DFT results

Zr2Ni12Si7 [P-3]; rMS-RPBEl; N(E) within ~0.4 eV of EF: 0.512 states/eV per atom
C4H12CuN2O4 [P21/c]; rVV10 (remark: doubtful); directionally averaged hole effective mass (harmonic mean): 5.497 m₀
CaTcF6 [Fm-3m]; PET-MAD-S 1.6 (machine-learned potential); bulk modulus: 60 GPa
Cs2HgSe2 [C2/m], +2.4% biaxial strain in the (001) plane; HSEsol; calculated Eg^dir: 2.448 eV; vs experiment: unstrained Cs2HgSe2 (Pbam): band gap = 2.9 eV (powder, diffuse reflectance)
Pr2ZrO2 [I4/mmm]; MACE-MPA-0 (machine-learned potential); G_VRH: 16.93 GPa; modulus of elasticity (Hill average): 46.66 GPa; elastic tensor component C11: 86.46 GPa; elastic tensor component C12: 69.31 GPa; elastic tensor component C13: 53.28 GPa; elastic tensor component C33: 66.85 GPa
BiZnPTe [R-3m]; HSE06+D3; calculated energy band gap: 1.0 eV
spinel-type dilithium molybdate; B3PW91; calculated Eg^dir: 5.896 eV
niobium monoxide [P-6m2]; hybrid DFT (HSE06); calculated energy band gap: 0.0 eV; vs experiment: NbO (NaCl type, Pm-3m): band gap = 0 eV (a metal, no gap)
BaMgCu2P2 [P-3m1], -1.5% biaxial strain in the (10-10) plane; DFT (PBEsol); V/N: 18 Å3/atom
SnV2S6 [C2/m], no spin; HSE06+D3(BJ); calculated energy band gap: 0.0 eV
silicon [Ia-3], +3.6% uniaxial strain along [001]; HISS; strain energy per atom: 13.74 meV per atom; σ (uniaxial, tension positive): 6.827 GPa
La2ScAlSe6 [Fm-3m]; hybrid DFT (HSE06); calculated Eg^dir: 1.253 eV